DFT results

We ran rVV10 on C₄H₁₆B₅NO₁₁ [P1] (-1.5% biaxial strain in the (001) plane) (remark: doubtful: the cell isn't fully relaxed) and found that its average volume per atom is 9 Å3/atom. Experiment gives unstrained C4H16B5NO11 (P1) a volume of 9.50 Å³/atom (120 K, diffraction). When Cd₂Mn [P4/mmm] (on the lattice of MnAl2) is calculated with PET-OMat-S (machine-learned potential), the elastic modulus C44 is 119.3 GPa, the νH is 0.355, the speed of sound (longitudinal, polycrystalline) is 6.418 km s⁻¹, the S-wave velocity of the polycrystalline material is 3.044 km s⁻¹ and the Debye temperature ΘD from the average sound velocity is 404.6 K. When Co₃Mn [P6₃/mmc] (+2% biaxial strain in the (0001) plane, other dimensions held) is calculated with r2SCAN-L, the net spin moment is 0.7 μB/atom. Measurements on unstrained Co0.75Mn0.25 (alloy, Fm-3m) find a saturation moment per atom of 0.5 μB (magnetisation). When AlFe₃Ti₂ [P4/mmm] (+3% uniaxial strain along [001]) is calculated with r2SCAN meta-GGA, the ⟨ε⊥⟩ is -0.636 %. We ran PET-MAD-S 1.6 (machine-learned potential) on Rh₅Ge [C2/m] and found that its incompressibility is 218 GPa. When SnPd₂SrP [I4mm] (+2.4% biaxial strain in the (001) plane, other dimensions held) is calculated with DFT-LDA, the calculated electronic band gap is 0.0 eV. When C₁₀H₁₂O₈ [P1̄] is calculated with MGGAC (remark: doubtful), the me* is 5.83 m_e. We ran SCAN+rVV10 on cubic perovskite BiAlO₃ [Pm3̄m] and found that its average volume per atom is 11 Å3/atom. We ran PET-MAD-S 1.6 (machine-learned potential) on ZrHfMg₂Sb₄ [P2/m] (remark: without LO-TO splitting) and found that its maximum zone-center phonon frequency (no LO-TO splitting) is 200 cm⁻¹. We ran r2SCAN meta-GGA on pyrochlore indium disilicate (+1.8% shear strain between [001] and [110]) and found that its calculated electronic band gap is 2.6 eV. We ran PET-OMAD-S (machine-learned potential) on Au₄Hf [I4/m] and found that its average volume per atom is 17 Å3/atom. We ran HSE06 hybrid DFT on Al₄RuRh₂ [R3m] (-1% biaxial strain in the (0001) plane) (remark: doubtful: the average over energy may be far from the value at the Fermi level itself, and can even change the other way) and found that its N(E) within ~0.2 eV of EF is 0.440 states/eV per atom. We ran GGA-PBEsol on IrLaH₆ [R3̄m] (on the lattice of LaCrH6) and found that its incompressibility is 76 GPa. When VAuO₃ [R3̄] is calculated with SCAN, the harmonic mean of the directional hole effective masses is 1.614 m_e. We ran GGA-PBEsol on In₃Ti₂ [P4/m] and found that its average volume per atom is 19 Å3/atom. We ran HSE06 hybrid DFT on Sn2Sb2Te5 [P-3m1] and found that its calculated electronic band gap is 0.5 eV.